1. ordered NaSe0.5S0.5 (P63mc): LDA mean electron mass 0.28 electron masses
2. Ce2Fe12P7 (P-6), As_P (site 1 of 3), 1-in-14 replacement: PBEsol density of states within about 0.4 eV of the Fermi level 0.997 states/eV per atom, spin polarisation near the Fermi level 5.92 %, net spin moment of the cell 1.377 μB, largest spin moment on one atom 0.852 μB
3. Ga5AlP6 (Pmm2), neutral P vacancy (site 3 of 4), 24-atom cell, from the pure elements: MACE-MPA-0 (machine-learned potential) defect formation energy 2.68 eV
4. VPt3Te8 (P-3m1), Vac_Pt^0 (site 2 of 2), 36-atom simulation cell: PBEsol+DMFT largest lasting moment of a d shell in the paramagnet 2.429 μB, largest instantaneous moment of a d shell 2.777 μB
5. VNiSi (P3m1), Ga_Si (next to 4 Ni and 6 V), 1-in-12 replacement: PBEsol substitution energy 0.60 eV
6. CaV2O6 (C2/c), W_V, 1-in-8 replacement: r²SCAN+rVV10 net spin moment of the cell 1 μB, largest spin moment on one atom 0.684 μB
7. La2Pt3Zn2 (P21/m): PBEsol density of states within about 0.4 eV of the Fermi level 0.516 states/eV per atom
8. AgAuTe (C2/m), (001) surface, slab thickness = 5.6 Å: PBEsol mean distance to the nearest neighbour 2.650 Å, distance between the film's outermost nuclei 3.956 Å, shortest distance between two atoms 2.635 Å
9. Ru5NiPt2 (C2/m): PBEsol volume 13.4 Å³ per atom
10. ordered Hf0.125Zr0.875Si (Cm): MS-PBEl calculated band gap 0.00 eV
11. CsB2TaO6 (Pmn21), Nb_Ta, 1-in-4 replacement: BEEF-vdW calculated widest gap near the Fermi level 3.450 eV, calculated gap between filled and empty levels 3.450 eV
12. Sr2CoOsO6 (I4/m), (100) surface, slab thickness = 5.5 Å: r²SCAN+rVV10 electron affinity 3.84 eV
13. Ir2Rh (P4/mmm), (110) surface, slab thickness = 7.6 Å: HSE06 calculated band gap 0.00 eV
14. Mg2AsN3 (Cmc21): r2SCAN calculated widest gap near the Fermi level 3.260 eV, calculated gap between filled and empty levels 3.260 eV
15. La4CoBi2 (I4/mmm), (100) surface, 5.0 Å film: PBEsol density of states within about 0.2 eV of the Fermi level 1.086 states/eV per atom
16. CoPdNi3 (Cm): PET-OMat-S (machine-learned potential) volume 11.8 Å³ per atom
17. La2RuAgC (P4/mmm), Mg_Ag, 1-in-6 replacement: PBEsol density of states within about 0.4 eV of the Fermi level 0.543 states/eV per atom
18. Cd2Zn2Se3Te (R3m), (11-20) surface, slab thickness = 8.4 Å: HISS+SOC ionization potential 6.22 eV
19. Pt2Te3 (R-3c), Au substituting for Pt, 1 in 12: rev-vdW-DF2 density of states within about 0.4 eV of the Fermi level 0.479 states/eV per atom
20. ordered Zr0.5Ti0.5C (R-3m), (11-20) surface, slab thickness = 8.0 Å: r2SCAN work function 3.69 eV
21. CuZn3InS5 (P1), Cl substituting for S (site 2 of 10), 5% Cl: SCAN0 calculated gap between filled and empty levels 1.638 eV, net spin moment of the cell 1 μB, largest spin moment on one atom 0.280 μB
22. Pb5SSe2Te2 (Imm2): r2SCAN (remark: doubtful) mean electron mass 0.18 electron masses
23. V2Rh3 (Immm), (110) surface, slab thickness = 4.3 Å: HSE06 calculated band gap 0.00 eV
24. Ru7IrSi8 (Fmmm), neutral Ir-on-Si antisite (next to 1 Ir, 7 Ru and 6 Si), 32-atom cell: r2SCAN (remark: doubtful) density of states within about 0.4 eV of the Fermi level 0.385 states/eV per atom
25. ordered Cd0.75Hg0.25S (P-43m), Cu_Cd, 1-in-12 replacement: LDA calculated widest gap near the Fermi level 0.496 eV, calculated gap between filled and empty levels 0.000 eV
26. Zr2Sn (P63/mmc), Hf_Zr (11-fold site), 1-in-24 replacement: LDA density of states within about 0.4 eV of the Fermi level 0.689 states/eV per atom
27. SrMg2PtIn (I4mm), (100) surface, slab thickness = 10.9 Å: r²SCAN+SOC (remark: doubtful: it includes the strain energy of another functional's geometry) surface energy 0.84 J/m²
28. UCoAl (P-62m), (10-10) surface, 5.6 Å film: r2SCAN (remark: doubtful) calculated band gap 0.00 eV [lab value: bulk UCoAl (P-62m): band gap = 0 eV (a metal, no gap)]
29. La2OS2 (Cmc21), (010) surface, slab thickness = 15.3 Å: PBEsol+D3 ionization potential 4.44 eV
30. MgRuCoGe (F-43m), (110) surface, slab thickness = 18.8 Å: r²SCAN+rVV10 calculated band gap 0.00 eV
31. Mg2PdSn2 (I41/amd): PET-OMAD-S (machine-learned potential) bulk modulus 63 GPa
32. ordered Ga0.25Al0.75As (R3m), V_Ga^0 (site 2 of 2), 48-atom simulation cell: HSE06 calculated widest gap near the Fermi level 0.786 eV, calculated gap between filled and empty levels 0.000 eV [lab value: undoped Ga0.25Al0.75As (alloy, F-43m): band gap = 2.0 eV (300 K, indirect, Schottky barrier photoresponse)]